{"formula": "Gd3CeO4", "sg": "Amm2", "case": "at 10 GPa", "xc": "PBE", "mean atomic volume [Å^3/atom]": 18}
{"formula": "ordered Hg0.5Zn0.5Te", "sg": "P-4m2", "case": "-1.5% uniaxial strain along [110]", "xc": "PET-OMat-S+D3(BJ) (machine-learned potential)", "E_strained − E_unstrained [meV atom⁻¹]": 0.523, "axial stress under uniaxial loading (tensile positive) [GPa]": -0.370}
{"formula": "SiTeO4", "sg": "Cmmm", "case": "at 5 GPa", "xc": "PBE+D3(BJ)", "calculated band gap [eV]": 0.4}
{"formula": "Pt2GeSi", "sg": "Pmn21", "case": "-1% biaxial strain in the (010) plane", "xc": "PBE", "DOS at the Fermi level [states/eV per atom]": 0.229}
{"formula": "Rb2S3", "sg": "Cmc21", "case": "+1% biaxial strain in the (100) plane, other dimensions held", "xc": "HSE06@PBE", "calculated lowest direct bandgap [eV]": 2.395}
{"formula": "B3 ZnO", "case": "-1.5% biaxial strain in the (111) plane", "xc": "LDA+U", "remark": "without LO-TO splitting", "highest Γ-point phonon frequency [1/cm]": 443, "experimental value": "ZnO (P63mc): highest zone-centre phonon = 552 cm⁻¹ (the silent B1 mode, at 10 K, by inelastic neutron scattering, on a single crystal)"}
{"formula": "CoPd3Fe2", "sg": "Amm2", "xc": "PBE", "mean atomic volume [Å^3/atom]": 14}
{"formula": "ordered Sn0.4Si0.1Ge0.5", "sg": "Imm2", "xc": "PET-OMAD-S (machine-learned potential)", "mean atomic volume [Å^3/atom]": 27}
{"formula": "CrNBr", "sg": "Cmmm", "case": "at 6 GPa", "xc": "r²SCAN", "net spin moment [μ_B/atom]": 0.7}
{"formula": "ordered Cd0.5Hg0.5S", "sg": "Ima2", "xc": "PBEsol", "energy relative to the R3m ordering [meV atom⁻¹]": 0.128}
{"formula": "PbSiCSn", "sg": "P3m1", "xc": "MACE-MPA-0 (machine-learned potential)", "remark": "without LO-TO splitting", "highest Γ-point phonon frequency [1/cm]": 607}
{"formula": "Ba2SrTi3O9", "sg": "P4mm", "case": "-1.2% biaxial strain in the (001) plane", "xc": "PBEsol", "strain perpendicular to the (001) plane [%]": 1.647}